Computed values

* Ti$_{3}$Hf (P4/mmm, tetragonal), [110], [001] shear strain component = +6.75%: PBE near-Fermi-level density of states (DOS, window half-width ≈ 0.2 eV) 1.755 states/eV per atom, E(ε) − E(0) 15.32 meV atom⁻¹, shear stress 3.803 GPa
* Ti2CGa MAX phase (P63/mmc): r2SCAN V/N 14 Å³/atom
* CsAuSe (Cmcm), +3.6% uniaxial strain along [100]: GW (G₀W₀@PBE) theoretical energy band gap 3.1 eV
* δ-VN: BLYP ΔH$_{f}$ -0.9 eV/atom; vs lab value: formation enthalpy -217.2 kJ/mol, or -1.126 eV/atom (298 K)
* Zn$_{2}$Hg$_{2}$SeTe$_{3}$ (Pm, monoclinic), ε$_{biax}$ = +1% in the (001) plane: PET-OMAD-S (machine-learned potential) E(ε) − E(0) 1.494 meV atom⁻¹, average of the two in-plane principal stresses (tension taken as positive) 0.801 GPa
* InGa$_{2}$N$_{3}$ (P$\bar{3}$m1, trigonal): PBE V/N 11 Å³/atom
* Li$_{2}$CsCl$_{3}$ (Cmcm, orthorhombic): PET-MAD-S 1.6 (machine-learned potential) min. optical phonon freq. at Γ (imag. as negative) 31.08 cm-1
* TiZrO$_{4}$ (Pmn2$_{1}$, orthorhombic), +2% (001) biaxial strain, out-of-plane dimension fixed: PBE theoretical energy band gap 3.1 eV; vs lab value: unstrained TiZrO4 (alloy, Pbcn): band gap 3.65 eV (diffuse reflectance at room temperature)
* Al$_{2}$Mg (Fd$\bar{3}$m, cubic), ε$_{biax}$ = -0.75% in the (001) plane: PBE near-Fermi-level density of states (DOS, window half-width ≈ 0.2 eV) 0.347 states/eV per atom, E(ε) − E(0) 0.409 meV atom⁻¹, average of the two in-plane principal stresses (tension taken as positive) -0.641 GPa
* BaSrF2I2 (R-3m): PBEsol V/N 32 Å³/atom
* Ta$_{2}$Zn$_{2}$O$_{7}$ (Fd$\bar{3}$m, cubic): PBE (remark: without LO-TO splitting) highest-frequency Γ mode without LO–TO splitting 919 cm-1
* cubic Sr2NiWO6 (Fm-3m): LDA maximum local spin moment 1.562 Bohr magnetons; vs lab value: Sr2NiWO6 (tetragonal B-site ordered double perovskite, I4/m): ordered moment 1.9 μB (for Ni, 1.5 K, neutron powder diffraction)
* In3GaP4 (Cm): PBEsol theoretical density 4.655 g/cc, mean nearest-neighbor separation 2.450 Å, lattice parameter along the a axis 13.53 Å, b 4.075 Å, lattice parameter c 7.070 Å, conventional-cell β 99.94 °
* PbGe$_{15}$ (P3m1, trigonal): LDA theoretical energy band gap 0.0 eV
* zinc-blende SiGe, ε$_{biax}$ = -2.25% in the (001) plane: Tersoff (force field) E(ε) − E(0) 10.63 meV atom⁻¹, average of the two in-plane principal stresses (tension taken as positive) -3.621 GPa
* SnNbO$_{4}$ (Cmmm, orthorhombic), pressure: 3 GPa: PBEsol near-Fermi-level density of states (DOS, window half-width ≈ 0.2 eV) 0.262 states/eV per atom
* Ge5Si9 (R3m), -0.5% biaxial strain in the (10-10) plane: PBEsol (remark: doubtful: the gap is so narrow that the bands may be inverted) m$_{h}$* (harmonic average over directions) 0.170 m_0
* M-TaYO$_{4}$: PBEsol E − E(P$\bar{4}$m2) -201.8 meV atom⁻¹
* NbTaC2 (P4/mmm): PBE incompressibility 316 GPa
* HgZnSTe (P-4m2): HSE06 theoretical energy band gap 0.6 eV
* TaFeLiO$_{4}$ (P4$_{1}$22, tetragonal): PBE+U V/N 12 Å³/atom
* NbTaN$_{2}$ (C2, monoclinic), ε$_{biax}$ = -0.5% in the (010) plane: PET-MAD-S 1.6 (machine-learned potential) E(ε) − E(0) 1.058 meV atom⁻¹, average of the two in-plane principal stresses (tension taken as positive) -2.892 GPa
* Th$_{5}$Sb$_{3}$ (P6$_{3}$/mcm, hexagonal), pressure: 8 GPa: r2SCAN lattice parameter along the a axis 9.148 Å, lattice parameter c 6.241 Å, theoretical density 11.20 g/cc, mean nearest-neighbor separation 3.120 Å, minimum first-shell distance around Th 3.120 Å, maximum first-shell bond length around thorium 3.357 Å
* Pt$_{2}$Sn$_{2}$S$_{7}$Se (Cm, monoclinic), uniaxial strain ε = +1.5% along [100]: SevenNet-l3i5+D3(BJ) (machine-learned potential) E(ε) − E(0) 0.403 meV atom⁻¹, uniaxial stress (tension positive) 0.385 GPa